KNa2 (P63/mmc)
functional: DFT (r2SCAN)
atomic volume: 49 Å^3/atom
experimental value: volume 49.76 Å³/atom (diffraction)

alpha-B
functional: DFT (r2SCAN)
atomic volume: 7 Å^3/atom
experimental value: volume 7.32 Å³/atom (diffraction)

La2ZrO5 (Pnma)
functional: hybrid DFT (HSE06)
atomic volume: 16 Å^3/atom

SrCa3Ti4O12 (Pm)
functional: hybrid DFT (HSE06)
atomic volume: 11 Å^3/atom

ThMgC (P4/nmm)
functional: vdW-DF3-opt2
atomic volume: 20 Å^3/atom

InTe (P63/mmc)
functional: HSE06+D3
atomic volume: 34 Å^3/atom
experimental value: InTe (Fm-3m): volume 29.22 Å³/atom (diffraction)

SrTm2O4 (Pnma)
functional: DFT (r2SCAN)
atomic volume: 14 Å^3/atom
experimental value: volume 14.26 Å³/atom (diffraction)

ZnAlAsTe (R3m)
functional: HSE06+D3
atomic volume: 25 Å^3/atom

BaIrGa3 (Imma)
functional: DFT (r2SCAN)
atomic volume: 22 Å^3/atom

orthorhombic CaTiO3 (Pnma)
functional: PBE0
atomic volume: 11 Å^3/atom
experimental value: volume 11.18 Å³/atom (298 K, diffraction)

Y2Pt3Ge5 (Cmc21)
functional: DFT (r2SCAN)
atomic volume: 18 Å^3/atom

SrPtSi (P-6m2)
functional: DFT (r2SCAN)
atomic volume: 23 Å^3/atom

HfZr4N5 (I4/m)
functional: DFT (r2SCAN)
atomic volume: 12 Å^3/atom

rhombohedral BiAlO3 (R3c)
functional: r²SCAN0
atomic volume: 11 Å^3/atom

HgGeN2 (Pna21)
functional: r²SCANh
atomic volume: 13 Å^3/atom

RbSc(SeO3)2 (P63mc)
functional: DFT (r2SCAN)
atomic volume: 17 Å^3/atom
experimental value: volume 16.57 Å³/atom (298 K, diffraction)